Q: What does HSE06 hybrid DFT give for Ga3BAs2Sb2 (space group Pmm2, No. 25)?
A: The calculated minimum direct band gap is 0.440 eV.

Q: What does r2SCAN meta-GGA give for VBiO5 (space group C2/c) (-0.75% biaxial strain in the (001) plane)?
A: The maximum first-shell bond length around bismuth is 2.122 Å and the lattice strain Δd/d0 of the (001) planes is 0.375 %.

Q: What does r2SCAN meta-GGA give for zinc hexafluorostannate (space group R-3, No. 148) (-3% isotropic strain within the (0001) plane)?
A: The total (electronic + ionic) dielectric constant is 6.2.

Q: What does HSEsol give for GaLiSeS (space group I212121, No. 24) (-0.75% isotropic strain within the (001) plane)?
A: The calculated Eg is 3.71 eV.

Q: What does HSE06 hybrid DFT give for ordered AlAs0.6Sb0.4 (space group Imm2, No. 44) (+2% isotropic strain within the (001) plane)?
A: The calculated Eg is 1.43 eV.

Task: estimate the DD-PBE0 result for Zn2CdSeTe2 (space group P2, No. 3) (+2.4% strain along [010], no Poisson relaxation).
Answer: calculated minimum direct band gap 0.776 eV

Q: What does TPSS give for RhAg (space group Pm-3m)?
A: The electronic density of states near the Fermi level (within about 0.2 eV) is 0.992 states/eV per atom, the mean magnitude of the group velocity on the Fermi surface is 3.850 10⁵ m/s, the spin polarization near the Fermi level is -67.44 % and the maximum spin magnetic moment on a single atom is 1.034 Bohr magnetons.

Task: estimate the PET-OMAD-S (machine-learned potential) result for Sr2SH2 (space group P-3m1, No. 164) (remark: without LO-TO splitting).
Answer: top zone-centre optical mode 856 cm^-1

Q: What does PET-MAD-S 1.6 (machine-learned potential) give for Pd3TaTi4 (space group P4/mmm, No. 123)?
A: The isotropic shear modulus μ (Hill approximation) is 37.61 GPa, the isotropic Young's modulus in the Voigt–Reuss–Hill (VRH) scheme is 103.9 GPa, the elastic stiffness coefficient c11 is 188.2 GPa, the elastic stiffness coefficient c12 is 99.10 GPa, the elastic stiffness coefficient c13 is 142.6 GPa and the elastic stiffness coefficient c33 is 187.2 GPa.

When Mg2GeO4 (Fd-3m) is measured, the volume is 10.01 Å³/atom (diffraction).
Task: estimate the r2SCAN meta-GGA result for magnesium orthogermanate (space group Cmc21, No. 36).
Answer: cell volume per atom 9.4 Å^3/atom

Task: estimate the DFT (PBEsol) result for PbCd3SSe3 (space group Pmm2).
Answer: directionally averaged hole effective mass (harmonic mean) 0.830 m0

Task: estimate the r2SCAN+SOC result for AuV8 (space group I4/mmm, No. 139).
Answer: electronic density of states near the Fermi level (within about 0.2 eV) 0.960 states/eV per atom